Relaxed structures from a DFT study of Zr on Si's site in GeSi (F-43m)

They can include metastable forms and reference structures, such as a clean host or a free molecule. Learned potentials proposed many of the starting structures, and made any amorphous part.

A periodic cell (Ge27Si26Zr, charge -1, atomic moments summing to 0.5 μB), relaxed in r2SCAN:
54
Lattice="-8.3202 0 8.3202 0 8.3202 8.3202 -8.3202 8.3202 0" pbc="T T T"
Ge -5.485 5.493 0.017
Ge -8.022 8.264 0.303
Ge -5.515 2.747 2.804
Ge -8.303 5.492 2.834
Ge -2.824 5.643 2.823
Ge -11.046 8.274 2.812
Ge -8.244 11.004 2.851
Si -6.891 6.988 4.085
Si -4.13 4.155 4.18
Si -9.689 9.7 4.206
Ge -5.486 5.646 5.481
Ge -5.521 11.033 5.523
Ge -13.828 8.276 5.597
Ge -8.292 8.271 5.556
Ge -11.061 11.089 5.576
Ge -8.283 13.876 5.599
Si -6.799 4.197 6.837
Si -9.695 6.898 6.942
Si -6.914 9.682 6.941
Si -4.104 6.948 6.955
Si -12.43 9.701 6.95
Si -9.67 12.477 6.968
Ge -8.295 5.543 8.333
Ge -11.08 8.271 8.347
Ge -5.521 8.302 8.342
Ge -8.288 11.062 8.348
Ge -13.786 11.016 8.388
Ge -2.784 11.032 8.357
Ge -11.039 13.878 8.352
Zr -8.078 2.617 8.552
Si -6.895 6.907 9.738
Si -12.55 6.989 9.748
Si -9.694 9.682 9.724
Si -12.431 12.475 9.701
Si -6.903 12.463 9.735
Si -9.634 15.231 9.742
Si -9.797 4.186 9.829
Si -4.129 9.667 9.758
Ge -14.162 8.496 10.797
Ge -8.291 8.301 11.114
Ge -11.113 11.033 11.116
Ge -13.84 13.815 11.118
Si -12.595 9.592 12.361
Si -9.677 6.946 12.531
Si -6.881 9.669 12.512
Si -9.7 12.406 12.502
Si -15.257 12.471 12.525
Si -12.455 15.218 12.507
Ge -11.126 8.362 13.826
Ge -8.278 11.04 13.862
Ge -11.072 13.8 13.887
Si -9.644 9.493 15.327
Si -12.459 12.406 15.258
Si -15.219 15.232 15.33

A periodic cell (Ge27Si26Zr, charge +1, atomic moments summing to 0.6 μB), relaxed in r2SCAN with forces of up to 0.14 eV/Å left:
54
Lattice="-8.3202 0 8.3202 0 8.3202 8.3202 -8.3202 8.3202 0" pbc="T T T"
Ge -2.732 2.728 0.011
Ge -0.076 2.747 2.716
Ge -2.853 5.601 2.751
Si -4.199 4.162 4.119
Si -6.986 6.926 4.051
Si -9.745 9.69 4.135
Ge -2.813 2.785 5.507
Ge -5.568 5.6 5.467
Ge -8.347 8.3 5.496
Ge -8.309 2.729 5.587
Ge -0.071 5.613 5.603
Ge -5.528 11.065 5.575
Si -6.919 4.199 6.886
Si -9.721 6.921 6.917
Si -4.184 6.939 6.898
Si -12.504 9.69 6.896
Si -6.965 9.668 6.904
Si -9.724 12.44 6.916
Ge -5.605 2.746 8.242
Ge -2.719 5.611 8.248
Ge -8.337 5.535 8.302
Ge -11.142 8.3 8.292
Ge -5.557 8.313 8.308
Ge -8.337 11.061 8.303
Ge -5.564 13.802 8.266
Ge -16.384 8.372 8.577
Si -12.39 12.525 9.617
Si -9.751 4.199 9.719
Si -12.587 6.93 9.653
Si -6.955 6.921 9.682
Si -9.732 9.665 9.674
Si -4.161 9.685 9.698
Si -6.954 12.447 9.686
Si -9.671 15.255 9.681
Ge -14.285 8.326 10.676
Zr -14.027 10.908 10.934
Ge -5.546 5.576 11.095
Ge -8.329 8.31 11.084
Ge -11.064 11.061 11.11
Ge -5.569 11.064 11.071
Ge -8.376 13.801 11.077
Ge -11.102 16.599 11.067
Si -9.741 6.938 12.456
Si -12.467 9.476 12.491
Si -6.941 9.684 12.48
Si -9.704 12.424 12.515
Si -12.468 15.234 12.494
Si -15.348 12.527 12.568
Ge -11.095 13.83 13.867
Ge -13.895 16.598 13.861
Ge -10.99 8.322 13.969
Si -12.447 12.425 15.259
Si -15.282 15.254 15.293
Si -9.549 9.628 15.411

A periodic cell (Ge27Si26Zr, charge -2, atomic moments summing to 0.9 μB), relaxed in r2SCAN with forces of up to 0.12 eV/Å left:
54
Lattice="-8.3202 0 8.3202 0 8.3202 8.3202 -8.3202 8.3202 0" pbc="T T T"
Ge -2.748 2.759 0.013
Ge -2.806 5.569 2.764
Ge -5.54 8.269 2.787
Ge -0.12 2.898 2.894
Si -6.919 6.936 4.149
Si -4.159 4.167 4.162
Si -9.71 9.702 4.163
Ge -5.559 5.567 5.514
Ge -8.312 8.303 5.538
Ge -2.774 8.32 5.548
Ge -11.085 11.065 5.536
Ge -8.307 2.753 5.574
Ge -8.303 13.862 5.566
Si -6.917 4.214 6.903
Si -9.703 6.931 6.939
Si -4.148 6.929 6.931
Si -12.456 9.698 6.909
Si -6.931 9.709 6.927
Si -9.705 12.477 6.936
Ge -5.371 2.933 8.156
Ge -8.309 5.542 8.336
Ge -11.101 8.303 8.332
Ge -5.534 8.315 8.317
Ge -8.315 11.081 8.323
Ge -5.532 13.847 8.317
Ge -11.068 13.869 8.34
Ge -8.367 16.505 8.268
Zr -15.276 9.885 9.62
Si -9.739 4.212 9.732
Si -12.493 6.937 9.726
Si -6.93 6.955 9.711
Si -9.71 9.71 9.711
Si -4.148 9.713 9.711
Si -12.443 12.524 9.709
Si -6.932 12.485 9.709
Si -9.709 15.233 9.703
Ge -5.554 5.541 11.09
Ge -8.324 8.313 11.108
Ge -11.106 11.075 11.1
Ge -5.545 11.085 11.095
Ge -8.323 13.846 11.107
Ge -11.082 16.622 11.086
Si -9.711 6.929 12.495
Si -12.486 9.673 12.476
Si -6.929 9.711 12.492
Si -15.264 12.514 12.507
Si -9.701 12.461 12.492
Si -12.477 15.252 12.481
Ge -13.866 11.077 13.85
Ge -11.091 13.844 13.87
Ge -13.873 16.619 13.875
Si -15.257 15.226 15.245
Si -9.701 9.673 15.264
Si -12.473 12.46 15.258
